Calculated properties

With DFT (PBE), we obtain for Ga2Al2SiO8 (C2/m) (+1.6% biaxial strain in the (001) plane) an electron effective mass of 0.36 m_0.
With DFT (PBEsol), we obtain for layered perovskite distrontium titanate (pressurized to 6 GPa) a computed direct gap E_g,dir of 2.142 eV.
Calculations on VNbO₄ (Cmmm) (+1% (010) biaxial strain) with DFT (PBEsol) yield a maximum distance from V to its first-shell neighbors of 1.981 Å and an out-of-plane strain ε_⊥ for the (010) orientation of -0.476 %.
Calculations on an atomically thin sheet of BiSbS₃ with DFT (PBE) yield a computed direct gap E_g,dir of 1.263 eV.
Calculations on LiAuSb (P4/nmm) (-1% (100) biaxial strain) with DFT (PBEsol) yield an electronic DOS in a window of about ±0.2 eV centered on the Fermi energy of 0.472 states/eV per atom, a strain-induced change in total energy of 1.171 meV/atom and a mean biaxial stress (tension positive) of -0.765 GPa.
With PET-OMat-S (machine-learned potential), we obtain for Mg3Cd2Zn3Te8 (Cmm2) a ΔE_f of -0.62 eV/atom.
With DFT (PBE), we obtain for ilmenite-type LiNbO3 (R-3) a cell volume per atom of 11.5 Å^3/atom. As measured, it has a volume of 11.26 Å³/atom (diffraction).
With TPSS, we obtain for LaAs₃O₈ (Cm) (remark: doubtful) a hole effective mass m_h* harmonically averaged over directions of 3.492 m_0.
With MACE-MPA-0 (machine-learned potential), we obtain for Mn4AuZn3 (P4/mmm) (+1% uniaxial strain along [100], other dimensions held) a strain-induced change in total energy of 0.459 meV/atom and a uniaxial tensile stress (negative in compression) of 0.995 GPa.
Calculations on HfSiC₂ (P3m1) (-1.5% (112̄0) biaxial strain) with DFT (PBE) (remark: doubtful) yield a hole effective mass m_h* harmonically averaged over directions of 0.928 m_0.
With GW (G0W0 from PBE), we obtain for lithium aluminum diselenide (LiAlSe₂) (R3̄m) a computed E_gap of 2.55 eV. As measured, LiAlSe2 (Pna21) has a band gap of 3.6 eV (powder, optical band gap).
With DFT (PBEsol), we obtain for matlockite-type PbFI a cell volume per atom of 26.4 Å^3/atom. Experiment gives it a volume of 26.33 Å³/atom (293 K, diffraction).
Calculations on Ba₂BiTaO₆ (Amm2) with MACE-MPA-0 (machine-learned potential) yield a cell volume per atom of 17.3 Å^3/atom.
With DFT (PBEsol), we obtain for Ba₂TiSnO₆ (P4/mmm) a calculated density of 6.714 g/cm3, a mean nearest-neighbour distance of 2.160 Å, an a-axis lattice constant of 4.056 Å, a unit cell dimension c of 8.076 Å and a mean first-shell distance at the Ba site of 2.855 Å.
Calculations on SrAl₂ZrO₆ (R32) (pressurized to 16 GPa) with DFT (PBEsol) yield an a-axis lattice constant of 5.160 Å, a unit cell dimension c of 12.38 Å, a calculated density of 5.739 g/cm3, a mean nearest-neighbour distance of 1.916 Å, a min. Al–1NN distance of 1.822 Å and a maximum distance from Al to its first-shell neighbors of 1.898 Å.
With GW (G0W0 from PBE), we obtain for ScGaN₂ (P3m1) a computed direct gap E_g,dir of 3.203 eV.
Calculations on Ge₄SSe₂Te (Pm) with PBE0@PBE yield a computed E_gap of 1.72 eV.
Calculations on Co₂AlBi (P2₁) with DFT (PBE) (remark: doubtful) yield an electronic DOS in a window of about ±0.2 eV centered on the Fermi energy of 0.592 states/eV per atom.
With DFT (PBEsol), we obtain for an atomically thin sheet of diarsenic triselenide (As₂Se₃) a hole effective mass m_h* harmonically averaged over directions of 0.371 m_0.
With GLLB-SC, we obtain for GeSi9 (I-4) (remark: doubtful) an electron effective mass of 0.27 m_0.
With LAK, we obtain for Na₂SnMoO₆ (R3̄) (remark: doubtful) an electron effective mass of 1.24 m_0.
With DFT (PBE), we obtain for Mg₃Zn₅O₈ (Pm) (+1% (001) biaxial strain) a computed direct gap E_g,dir of 1.541 eV.
Calculations on Ta₂NbMoP₄ (P3m1) with PET-OMat-S (machine-learned potential) (remark: without LO-TO splitting) yield an ω_max(Γ) of 419 cm-1.
With MACE-MPA-0 (machine-learned potential), we obtain for α-quartz germanium(IV) oxide (P3₂21) a cell volume per atom of 14.4 Å^3/atom. In the lab, it shows a volume of 13.53 Å³/atom (diffraction).
Calculations on Pb₄SeTe₃ (R3̄m) with PBEsol0 yield a computed E_gap of 1.37 eV.
Calculations on YAl₄N₅ (Immm) with DFT (PBE) yield a calculated density of 4.469 g/cm3, a mean nearest-neighbour distance of 2.045 Å, an a-axis lattice constant of 2.973 Å, a b of 4.437 Å, a unit cell dimension c of 15.04 Å and a ⟨d⟩ from the Al site to its 6 NNs of 2.121 Å.
Calculations on CdMg₄S₅ (P3m1) with DFT (PBEsol) yield a cell volume per atom of 23.0 Å^3/atom.
Calculations on Si₂TeO₃ (C2) with MACE-MPA-0 (machine-learned potential) yield a cell volume per atom of 19.0 Å^3/atom.
Calculations on PbSb (I-4m2) with MACE-MPA-0 (machine-learned potential) yield a ΔE_f of 0.05 eV/atom.
Calculations on AlBP₂ (Pm) (under uniaxial strain of -1% in the [001] direction) with DFT (PBE) yield an a-axis lattice constant of 6.222 Å, a b of 3.535 Å, a unit cell dimension c of 8.759 Å, a calculated density of 2.579 g/cm3, a mean nearest-neighbour distance of 2.079 Å and a min. B–1NN distance of 1.954 Å.
Calculations on CuPt-ordered InGaSb₂ with MACE-MPA-0 (machine-learned potential) yield a bulk elastic modulus of 45 GPa.
With MACE-MPA-0 (machine-learned potential), we obtain for orthorhombic platinum monosilicide (Pnma) (under uniaxial strain of +2% in the [010] direction) a strain-induced change in total energy of 2.596 meV/atom and a uniaxial tensile stress (negative in compression) of 2.689 GPa.